rhombohedral K₂(IO₃)(NO₃) (R3) by r2SCAN → heat of formation -1.0 eV atom⁻¹
orthorhombic Lu₂PtO₄ (Cmce) by r2SCAN → heat of formation -2.9 eV atom⁻¹
orthorhombic Li₃Ba₄Ge₃As₂ (Pmm2) by PBEsol → heat of formation -0.7 eV atom⁻¹
Sc2Ir5GaSi2 (P4/mbm) by r2SCAN → heat of formation -0.9 eV atom⁻¹
Sc3In3SnSe7 (R3) by r2SCAN+rVV10 → heat of formation -1.2 eV atom⁻¹
orthorhombic BiSeI (Pnma) by r2SCAN+rVV10 → heat of formation -0.4 eV atom⁻¹; vs measured: formation enthalpy = -103 kJ/mol (at 298 K, by electromotive force measurements)
K2PbMgI6 (P312) by r2SCAN+rVV10 → heat of formation -1.2 eV atom⁻¹
cubic LiCaCd₂ (Fm3̄m) by r2SCAN → heat of formation -0.2 eV atom⁻¹
rhombohedral La₂SiCl₂ (R3̄m) by r2SCAN+D4 → heat of formation -1.9 eV atom⁻¹
rhombohedral CsGeI₃ by r2SCAN → heat of formation -0.9 eV atom⁻¹
YNi3Be2 (Cmmm) by r2SCAN+rVV10 → heat of formation -0.4 eV atom⁻¹
rhombohedral SrCO₃ (R3m) by r2SCAN+rVV10 → heat of formation -2.5 eV atom⁻¹; vs measured: SrCO3 (Pnma): formation enthalpy = -1220.1 kJ/mol (298 K)
TlLaGeS4 (P21) by r2SCAN → heat of formation -1.2 eV atom⁻¹
orthorhombic Mo₂NiB₂ by r2SCAN → heat of formation -0.5 eV atom⁻¹
Zn2SeCl2 (C2) by r2SCAN+rVV10 → heat of formation -1.2 eV atom⁻¹
monoclinic LuSc(BO₃)₂ (P2₁/c) by r2SCAN → heat of formation -3.3 eV atom⁻¹
tetragonal NaAlSe₂ (I4̄2d) by r2SCAN → heat of formation -1.2 eV atom⁻¹
tetragonal RaPd₂As (P4/nmm) by r2SCAN → heat of formation -0.7 eV atom⁻¹
tetragonal CsRuIrAs₂ (I4̄m2) by r2SCAN → heat of formation -0.6 eV atom⁻¹
In2ZrCl6 (Fm-3m) by r2SCAN+rVV10 → heat of formation -1.7 eV atom⁻¹
trigonal Cs₂SeF₆ (P3̄m1) by r2SCAN+rVV10 → heat of formation -2.5 eV atom⁻¹
BaSeS2 (P-421m) by r2SCAN+rVV10 → heat of formation -1.3 eV atom⁻¹
tetragonal TmB₂C₂ (P4/mbm) by r2SCAN → heat of formation -0.5 eV atom⁻¹
LiAuSb (F-43m) by r2SCAN → heat of formation -0.5 eV atom⁻¹